Computed values

crystal; space group; system; functional; remark; incompressibility [GPa]; measured
magnesium oxide; -; -; PBEsol; doubtful; 158; bulk modulus 160 GPa (cubic)
iron hafnium oxide FeHfO3; R-3; -; PBE; -; 159; -
hafnium zirconium nitride HfZr2N3; P21/m; -; PET-MAD-S 1.6 (machine-learned potential); -; 211; -
gallium nitride; -; -; PBEsol; -; 188; bulk modulus 188 GPa (hexagonal)
bismuth nitride Bi3N5; Imm2; -; PET-OMat-S (machine-learned potential); -; 93; -
Fe-Co-Pd-Ni compound FeCoPdNi; Pmmm; -; PET-OMat-S (machine-learned potential); -; 180; -
indium gallium antimonide InGaSb2; P3m1; -; LDA; -; 50; -
platinum gallium antimonide Pt6GaSb; P4/mmm; -; PET-OMAD-S (machine-learned potential); -; 206; -
magnesium zinc selenide MgZn2Se3; P3m1; -; LDA; -; 63; -
rutile titanium dioxide; -; -; PET-MAD-S 1.6 (machine-learned potential); -; 216; bulk modulus 209 GPa (rutile, from high-pressure experiments)
rocksalt cesium fluoride; Fm-3m; -; PET-OMat-S+D3(BJ) (machine-learned potential); -; 23; bulk modulus 23.5 GPa (NaCl structure, 298 K, adiabatic)
niobium tantalum carbide NbTaC2; P4/mmm; -; AM05; -; 338; -
yttrium monosulfide; Fm-3m; using the ScS cell parameters; PBE; -; 186; unstrained YS (Fm-3m): bulk modulus 96.95 GPa (single crystal, from ultrasonic single-crystal elastic constants)
lead germanide PbGe; F-43m; -; PET-OMAD-S (machine-learned potential); -; 39; -
CdHg2STe2; Imm2; -; PBE; -; 43; -
NiIn2SnO6; P-6m2; -; PET-OMat-S (machine-learned potential); -; 150; -
RbBiO2; R-3m; -; SevenNet-l3i5 (machine-learned potential); -; 64; -
rock-salt InAs; Fm-3m; -; PBE; -; 61; bulk modulus 40.6 GPa (6-coordinate, high-pressure phase)
MoSSe; P-3m1; -; PBE+D3(BJ); -; 59; -
Y-Zn compound YZn2; Fd-3m; using the HfZn2 cell parameters; PBEsol; -; 142; -
L12 PbPt3; Pm-3m; -; PBEsol; -; 205; -
hexagonal tungsten trioxide; P6/mmm; -; r2SCAN; -; 194; WO3 (P21/c): bulk modulus 27 GPa
Au-Cu-Sn compound AuCu5Sn6; P-3m1; -; PBEsol; -; 95; -
SrBi3; Pm-3m; on the lattice of CaBi3; PET-MAD-S 1.6 (machine-learned potential); -; 56; -
Hf4C3N; Pm-3m; -; PET-OMat-S (machine-learned potential); -; 246; -
Ga6AlSb2As5; Cm; -; GFN1-xTB (tight binding); -; 57; -
zincblende scandium nitride; -; -; PBEsol; -; 149; ScN (Fm-3m): bulk modulus 221 GPa (powder, synchrotron XRD in a diamond anvil cell to 53.9 GPa)
boron phosphide; P63/mmc; -; rVV10; -; 69; BP (F-43m): bulk modulus 173 GPa
titanium orthosilicate; Pmn21; -; PBEsol; -; 248; -
Mn2PCl; P3m1; -; PET-OMat-S (machine-learned potential); not the ground state; 60; -
NbSeTe; P-6m2; -; vdW-DF2; -; 32; -
SnCd4SeTe4; R3m; -; PET-OMAD-S (machine-learned potential); -; 53; -